{"formula": "orthorhombic Cd3Hg2S5", "sg": "Imm2, no. 44", "xc": "DFT (r2SCAN)", "ΔH_f [eV atom⁻¹]": -0.6}
{"formula": "orthorhombic Sc4Ru3Rh", "sg": "Fmmm, no. 69", "xc": "DFT (r2SCAN)", "volume [Å³ per atom]": 16}
{"formula": "hexagonal TaIrAl", "sg": "P-62m, no. 189", "case": "Mn dopant on an Ir site (next to 6 Al, 2 Ir and 3 Ta), sublattice concentration 1/9", "xc": "DFT (r2SCAN)", "DOS near E_F (about ±0.4 eV) [states/eV per atom]": 0.367}
{"formula": "cubic ScHf6N8", "sg": "Fm-3m, no. 225", "xc": "rev-vdW-DF2", "DOS near E_F (about ±0.4 eV) [states/eV per atom]": 0.160}
{"formula": "RhSn2", "case": "(101) film, thickness of about 11 Å, with substitution of the outermost Sn by Pb", "xc": "MS-PBEl", "E_vac − E_F [eV]": 4.0}
{"formula": "triclinic LiGeSe2", "sg": "P-1, no. 2", "xc": "hybrid DFT (HSE06)", "theoretical widest gap in the density of states around E_F [eV]": 2.087, "theoretical energy separation between the highest filled and lowest empty states [eV]": 2.087, "observed": "band gap = 2.08 eV (UV-visible-NIR diffuse reflectance)"}
{"formula": "Zr2Br5Cl", "sg": "Amm2", "case": "Ti substituting for Zr, 1 in 8", "xc": "r²SCAN+D3(BJ)", "a-axis lattice constant [angstrom]": 6.207, "b-axis lattice constant [angstrom]": 11.69, "unit cell dimension c [angstrom]": 6.650, "⟨d⟩ from the doped site to its 6 NNs [angstrom]": 2.628, "ΔV_atom/V_atom [%]": -0.971}
{"formula": "hexagonal CoNi3", "sg": "P-6m2, no. 187", "xc": "PBEsol+DMFT", "maximum dynamically screened moment of a d shell in the paramagnetic state [Bohr magnetons]": 0.966, "largest equal-time local magnetic moment of any d shell [Bohr magnetons]": 1.664, "quasiparticle mass enhancement": 2.292}